α-BaZn2P2 / PBE / average volume per atom 21.5 Å³ per atom [measured: BaZn2P2 (I4/mmm): volume 21.37 Å³/atom (diffraction)]